PBE gives Al4P2AsSb (Pmm2) a lowest Γ-point phonon frequency excluding acoustic modes (imaginary reported as negative) of 73.36 1/cm. In experiments on BiVO4 (Pbcn), the volume is 13.51 Å³/atom (diffraction). PET-OMat-S (machine-learned potential) predicts that orthorhombic BiVO4 (bismuth vanadate) (#60) has a volume of 13.8 Å³/atom. PBE predicts that tetragonal NbTaCrC3 (#107) has a DOS within ~0.2 eV of E_F of 0.386 states/eV per atom, a spin polarization P close to the Fermi level of 5.78 % and a largest atomic spin magnetic moment of 1.880 μB. PBE gives cubic barium stannate (#221) a formation energy per atom of -2.17 eV/atom. PET-MAD-S 1.6 (machine-learned potential) gives trigonal Ca2AsCl (#156) (-1.5% biaxial strain in the (0001) plane) a strain energy E_s of 2.982 meV/atom and an average in-plane stress (σ_xx + σ_yy)/2 (tensile > 0) of -1.090 GPa. LDA predicts that AlInP2 (P4/mmm) has a formation energy per atom of -0.14 eV/atom. PET-OMAD-S (machine-learned potential) gives tetragonal ordered Zr0.5Ti0.5N (#123) (remark: without LO-TO splitting) a highest-frequency Γ mode without LO–TO splitting of 578 1/cm. LDA predicts that trigonal GaCoNa2O4 (#164) has a volume of 9.5 Å³/atom. PBE gives tetragonal ordered Sn0.5Ge0.5Se0.5Te0.5 (#123) a volume of 28.4 Å³/atom. As measured, ThLi2N2 (P-3) at ambient pressure has a volume of 13.11 Å³/atom (diffraction). r²SCAN+rVV10 predicts that trigonal ThLi2N2 (#147) (at 3 GPa) has a volume of 12.6 Å³/atom. Experiment gives CsPbCl3 (Pm-3m) a C44 of 5.04 GPa (by ultrasound), a Poisson's ratio of 0.373 (cubic perovskite, 323 K, Hill average of single-crystal constants, pulse ultrasonic elastic constants), a longitudinal speed of sound of 2.594 km/s (cubic perovskite, single crystal, 323 K, isotropic Hill average from single-crystal elastic constants, ultrasonic pulse), a transverse speed of sound of 1.166 km/s (cubic perovskite, 323 K, isotropic Hill average from single-crystal constants, pulse ultrasonic elastic constants) and a Debye temperature of 119 K (cubic perovskite, 323 K, from elastic constants, from Hill average velocities, pulse ultrasonic elastic constants). PBEsol gives cubic cesium lead chloride a single-crystal elastic constant C44 of 4.79 GPa, a Poisson's ratio (Voigt–Reuss–Hill average) of 0.323, a speed of sound (longitudinal, polycrystalline) of 3.041 km s⁻¹, a transverse wave speed c_T in a polycrystalline solid of 1.554 km s⁻¹ and a Debye temperature Θ_D from the average sound velocity of 158.1 K. GFN1-xTB (tight binding) gives trigonal ordered Ge0.625Si0.375 (#156) (-1.6% uniaxial strain along [11-20]) a volume of 23.2 Å³/atom. revPBE gives tetragonal NbP (niobium phosphide) (#109) a formation energy per atom of -1.01 eV/atom. PBEsol gives a sheet of CuI (copper(I) iodide) a formation energy per atom of -0.28 eV/atom. r²SCAN+D3(BJ) predicts that trigonal Cd4Hg2Se3Te3 (#156) (remark: doubtful) has an arithmetic mean of the Voigt and Reuss shear moduli of 11.90 GPa, a Hill-averaged Young's modulus of 32.90 GPa, a single-crystal elastic constant C11 of 62.20 GPa, a single-crystal elastic constant C12 of 43.21 GPa, a single-crystal elastic constant C13 of 33.35 GPa and a single-crystal elastic constant C33 of 76.08 GPa. PBE predicts that zinc blende beryllium sulfide (#216) (-3% uniaxial strain along [001], other dimensions held) has an orientationally averaged effective hole mass (harmonic average) of 0.452 m_0, a strain energy E_s of 6.599 meV/atom and a uniaxial normal stress (compression negative) of -4.852 GPa.